Calculated properties

HSE06 predicts that zinc blende cadmium sulfide (F-43m, #216) (remark: without LO-TO splitting) has a highest Γ-point phonon frequency of 227 cm-1. Experimentally, CdS (F-43m) has a highest zone-centre phonon of 246 cm⁻¹ (film, 4.1 nm, 100 K, in situ resonant Raman).

MACE-MPA-0 (machine-learned potential) predicts that Cu2 Ru1 W1 (I4/mmm, #139) (remark: without LO-TO splitting) has a highest Γ-point phonon frequency of 226 cm-1.